Compound & Space group & System & Functional & Remark & Cell volume per atom [Å³/atom] & measured \\
\hline
ZrWFe$_2$ & #123 & - & r2SCAN & - & 14.9 & - \\
InGaS$_2$ & #11 & - & r²SCAN+SOC & - & 28.2 & - \\
TiNbCoSi2 & I-4m2 & at 2.5 GPa & SevenNet-0 (machine-learned potential) & - & 14.9 & - \\
Ti3VNiZn & Imm2 & - & r²SCAN+rVV10 & - & 14.5 & - \\
MgTa$_2$O$_6$ & #12 & - & HSE06 & doubtful: the cells may differ in a second way, such as a distortion that only some of them made, so their differences needn't come from the stated change & 12.4 & MgTa2O6 (P42/mnm): volume = 11.38 Å³/atom (diffraction) \\
Mg$_2$Cd$_2$STe$_3$ & #8 & at 1 GPa & PBEsol & - & 30.2 & - \\
SrMgO$_4$ & #5 & - & MACE-MPA-0 (machine-learned potential) & - & 12.7 & - \\
CsK$_2$TlF$_4$ & #8 & - & r²SCAN+D3(BJ)-ATM & - & 21.9 & - \\
Ba2CdWO6 & I4/m & - & MS-PBEl & - & 15.0 & - \\
SrLaRu$_2$Ge$_2$ & #99 & - & MS0 & - & 22.6 & - \\
RbMg$_4$Sb$_3$ & #123 & at 8 GPa & r2SCAN & - & 25.6 & - \\
RbAuTe & P63/mmc & - & r2SCAN & - & 33.9 & volume = 32.81 Å³/atom (diffraction) \\
Sm$_6$IrO$_{12}$ & #148 & - & PBEsol & doubtful & 13.8 & - \\
InGa$_5$Sb$_4$As$_2$ & #1 & - & PET-OMat-S (machine-learned potential) & - & 28.8 & - \\
InGa$_2$Sb$_3$ & #119 & - & BLYP & - & 34.8 & - \\
Ti$_2$RhAl$_3$ & #156 & - & PBEsol & - & 15.6 & - \\
LiZrRuSb & F-43m & - & LDA & - & 15.9 & - \\
Li$_2$SnSSe$_2$ & #44 & - & HSE06 & - & 24.3 & - \\
Co2N & Pnnm & +2.4% biaxial strain in the (001) plane & HSE06 & - & 8.9 & unstrained Co2N (Pnnm): volume = 9.52 Å³/atom (diffraction) \\
BaLuO$_6$I & #149 & +1% biaxial strain in the (0001) plane & MACE-MPA-0 (machine-learned potential) & - & 17.4 & - \\
La$_3$Ni$_2$ & #69 & - & HSE06 & - & 26.2 & - \\
NbW$_3$ & #71 & - & PBEsol & - & 16.1 & - \\
TaAu & #129 & - & HSE06 & - & 17.6 & - \\
KMnSe$_2$ & #119 & - & PBEsol & - & 25.3 & - \\
KLi2LaP2 & P-3m1 & - & PET-OMat-S+D3(BJ) (machine-learned potential) & - & 21.8 & - \\
LuScAu$_2$O$_6$ & #10 & - & PET-MAD-S 1.6 (machine-learned potential) & - & 13.5 & - \\
LaPt$_2$Ga & #166 & - & PBEsol & - & 20.3 & - \\
Ru$_3$AgCu$_2$ & #123 & - & SG4 & - & 13.4 & - \\
YMoGa & #129 & - & HSE06 & - & 20.1 & - \\
CsK$_2$BiF$_6$ & #146 & at 3 GPa & CAM-B3LYP & - & 19.7 & - \\
LaPt$_2$Al$_2$B & #123 & - & MACE-MPA-0 (machine-learned potential) & - & 17.8 & - \\
In$_4$GaAs$_3$Sb$_2$ & #160 & - & r2SCAN & - & 30.0 & - \\